Simulation summary

With MACE-MPA-0 (machine-learned potential), we obtain for orthorhombic CsAuSeS (space group Pmc2<sub>1</sub>, no. 26) (m/n superlattice, m = 2, n = 2) a volume of 33.5 Å^3/atom.

With HSE06, we obtain for 3R-CuGaO<sub>2</sub> a volume of 11.0 Å^3/atom. Experiment gives it a volume of 11.32 Å³/atom (diffraction).

With GGA-PBEsol, we obtain for cubic Ba<sub>2</sub>RuNbO<sub>6</sub> (space group Fm-3m, no. 225) a volume of 13.0 Å^3/atom.

With GGA-PBEsol, we obtain for monoclinic Sc<sub>3</sub>Hf (space group P2<sub>1</sub>/m, no. 11) a volume of 22.9 Å^3/atom.

With PET-OMat-S (machine-learned potential), we obtain for cubic Rb<sub>2</sub>ZrBr<sub>6</sub> (space group Fm-3m, no. 225) a volume of 37.1 Å^3/atom.

Calculations on tetragonal Mo<sub>2</sub>RhCo (space group P4/mmm, no. 123) with r²SCAN yield a volume of 13.6 Å^3/atom.

With r²SCAN, we obtain for orthorhombic ScCoB<sub>2</sub> (space group Amm2, no. 38) (remark: doubtful: it relaxed to a cell whose proportions differ from the given one's by over 8%) a volume of 11.7 Å^3/atom.

With r²SCAN, we obtain for RbKH2S2O6 (space group P-1) (2 + 2 superlattice) a volume of 14.2 Å^3/atom.

With rev-vdW-DF2, we obtain for rhombohedral PtWSe<sub>4</sub> (space group R-3m, no. 166) (m/n superlattice, m = 1, n = 1) a volume of 21.9 Å^3/atom.

Calculations on orthorhombic LaSc<sub>3</sub>P<sub>4</sub> (space group Cmmm, no. 65) with MACE-MPA-0 (machine-learned potential) yield a volume of 20.9 Å^3/atom.

Calculations on B19 MoPt with GGA-PBEsol yield a volume of 14.9 Å^3/atom.

With LDA, we obtain for TaSeS (space group R3m) (1 + 1 superlattice) a volume of 19.7 Å^3/atom.

With GGA-PBEsol, we obtain for trigonal CsAlAsH (space group P3m1, no. 156) a volume of 24.2 Å^3/atom.

Calculations on trigonal MgZnO<sub>2</sub> (space group P3m1, no. 156) (m/n superlattice, m = 3, n = 3) with LDA yield a volume of 11.6 Å^3/atom.

Calculations on NbMoN2 (space group P63/mmc) with GGA-PBEsol yield a volume of 10.2 Å^3/atom.

With GGA-PBEsol, we obtain for trigonal FrKAu<sub>2</sub>Te<sub>2</sub> (space group P-3m1, no. 164) a volume of 33.5 Å^3/atom.

With PET-MAD-S 1.6 (machine-learned potential), we obtain for orthorhombic Ag<sub>2</sub>ScInS<sub>4</sub> (space group P222<sub>1</sub>, no. 17) (m/n superlattice, m = 2, n = 2) a volume of 24.4 Å^3/atom.

With r²SCAN, we obtain for orthorhombic TaMoIrRh (space group Pmmm, no. 47) a volume of 15.1 Å^3/atom.

Calculations on Ni3Sb (space group P63/mmc) with PET-OMat-S (machine-learned potential) yield a volume of 12.9 Å^3/atom. Measurements on Ni3Sb (Pmmn) find a volume of 13.02 Å³/atom (diffraction).

Calculations on hexagonal Rh<sub>3</sub>Ir (space group P6<sub>3</sub>/mmc, no. 194) with MACE-MPA-0 (machine-learned potential) yield a volume of 14.1 Å^3/atom.

With HSE06, we obtain for orthorhombic LaCoInGaBi (space group Pmm2, no. 25) (m/n superlattice, m = 2, n = 2) a volume of 24.0 Å^3/atom.

Calculations on orthorhombic ZrTiO<sub>4</sub> (space group Pmmm, no. 47) (m/n superlattice, m = 1, n = 1) with HSE06 yield a volume of 11.6 Å^3/atom.

Calculations on orthorhombic Na<sub>2</sub>GeO<sub>3</sub> (space group Cmc2<sub>1</sub>, no. 36) with MACE-MPA-0 (machine-learned potential) yield a volume of 14.5 Å^3/atom. In the lab, it shows a volume of 13.78 Å³/atom (diffraction).

With PET-MAD-S 1.6 (machine-learned potential), we obtain for Pb2SeS (space group P4/mmm) (3 + 3 superlattice) a volume of 28.2 Å^3/atom.